Simulation summary

With HSE06, we obtain for MgNa<sub>2</sub>GeO<sub>4</sub> (space group Pc) a mean atomic volume of 13.4 Å³/atom.
With r2SCAN+rVV10, we obtain for Mg<sub>9</sub>(CN<sub>2</sub>)<sub>7</sub>(OH)<sub>2</sub>F<sub>2</sub> (space group P-3m1) a mean atomic volume of 10.7 Å³/atom.
With r2SCAN, we obtain for CsTa26Nb4S4 (space group Fmmm) a mean atomic volume of 19.4 Å³/atom.
Calculations on Na<sub>2</sub>Ba<sub>4</sub>C<sub>12</sub>H<sub>7</sub> (space group P-6m2) with r2SCAN+rVV10 yield a mean atomic volume of 14.1 Å³/atom.
When Be2MgN2 (P-3m1) is measured, the volume is 7.70 Å³/atom (diffraction). Calculations on Be<sub>2</sub>MgN<sub>2</sub> (space group P6<sub>3</sub>/mmc) with r2SCAN yield a mean atomic volume of 7.7 Å³/atom.
With HSE06, we obtain for MoTiZnO<sub>6</sub> (space group Pbcn) a mean atomic volume of 10.7 Å³/atom.
With r2SCAN+rVV10, we obtain for half-Heusler MgLiSb a mean atomic volume of 24.1 Å³/atom.
Calculations on Ti<sub>4</sub>PbCa<sub>3</sub>O<sub>12</sub> (space group R-3) with r2SCAN yield a mean atomic volume of 13.2 Å³/atom.
Calculations on AuVB (space group Cmcm) with r2SCAN yield a mean atomic volume of 11.9 Å³/atom.
Calculations on ZnGaAlTeSe3 (space group P1) with r2SCAN+rVV10 yield a mean atomic volume of 25.4 Å³/atom.
Calculations on MgY<sub>4</sub>S<sub>7</sub> (space group C2/m) with r2SCAN yield a mean atomic volume of 22.4 Å³/atom.
As measured, AlScO3 (Pnma) has a volume of 9.30 Å³/atom (293 K, diffraction). Calculations on AlScO<sub>3</sub> perovskite with r2SCAN yield a mean atomic volume of 9.3 Å³/atom.
Calculations on Ti<sub>6</sub>Li<sub>3</sub>B<sub>14</sub> (space group R-3m) with r2SCAN yield a mean atomic volume of 9.6 Å³/atom.
Calculations on AuTa<sub>6</sub>C<sub>4</sub>Sb (space group Pmmn) with r2SCAN yield a mean atomic volume of 13.7 Å³/atom.
When K2CdO2 (Pbcn) is measured, the volume is 19.20 Å³/atom (diffraction). With r2SCAN, we obtain for K2CdO2 (space group Pbcn) a mean atomic volume of 19.1 Å³/atom.
With r2SCAN+rVV10, we obtain for NdSiTe (space group P4/nmm) a mean atomic volume of 26.4 Å³/atom.
Calculations on wurtzite MgSe (space group P6<sub>3</sub>mc) with r2SCAN+rVV10 yield a mean atomic volume of 26.1 Å³/atom.
With r2SCAN+U, we obtain for W<sub>2</sub>Cr<sub>2</sub>O<sub>9</sub> (space group R-3c) a mean atomic volume of 10.6 Å³/atom.
Calculations on BaSr3Ga2Nb2O12 (space group P42/mcm) with r2SCAN yield a mean atomic volume of 12.5 Å³/atom.
With r2SCAN, we obtain for RbNi14Cu7Zn5Te2 (space group P4mm) a mean atomic volume of 13.5 Å³/atom.
With r2SCAN+rVV10, we obtain for Mo<sub>9</sub>Be<sub>4</sub>Li<sub>7</sub>Si<sub>14</sub>N<sub>36</sub> (space group Cm) a mean atomic volume of 9.5 Å³/atom.
With r2SCAN+rVV10, we obtain for In<sub>2</sub>Mg<sub>2</sub>Se<sub>5</sub> (space group Pm) a mean atomic volume of 25.7 Å³/atom.
Calculations on AlCrTi2Ta2O12 (space group Cmmm) with HSE06 yield a mean atomic volume of 10.5 Å³/atom.
Calculations on Sn<sub>4</sub>GaMg<sub>2</sub>Cu<sub>9</sub>Te<sub>16</sub> (space group P-4) with r2SCAN+rVV10 yield a mean atomic volume of 28.7 Å³/atom.
Calculations on Ga<sub>6</sub>Ti<sub>4</sub>Li<sub>4</sub>K (space group P4/mmm) (NM calculation) with r2SCAN+rVV10 yield a mean atomic volume of 19.0 Å³/atom.
Calculations on NbO<sub>5</sub>N (space group P-1) with rev-vdW-DF2 yield a mean atomic volume of 12.8 Å³/atom.
Calculations on CdTlClF<sub>2</sub> (space group P4mm) with r2SCAN+rVV10 yield a mean atomic volume of 20.7 Å³/atom.
With r2SCAN+rVV10, we obtain for Bi<sub>11</sub>Ni<sub>6</sub>Co<sub>2</sub>Zr<sub>2</sub>Er<sub>9</sub> (space group C2) a mean atomic volume of 22.9 Å³/atom.
With r2SCAN+D4, we obtain for CuGe<sub>10</sub>SbTe<sub>12</sub> (space group P-3m1) a mean atomic volume of 27.1 Å³/atom.
Calculations on Ba2Sc8Ir5Cu3 (space group P4/nmm) with r2SCAN yield a mean atomic volume of 21.9 Å³/atom.
In the lab, CdGeO3 (C2/c) shows a volume of 12.98 Å³/atom (diffraction). Calculations on ilmenite-type CdGeO<sub>3</sub> with HSE06 yield a mean atomic volume of 11.3 Å³/atom.
With r2SCAN, we obtain for Na<sub>2</sub>Si<sub>25</sub>C<sub>24</sub>H<sub>15</sub>I (space group P1) a mean atomic volume of 12.3 Å³/atom.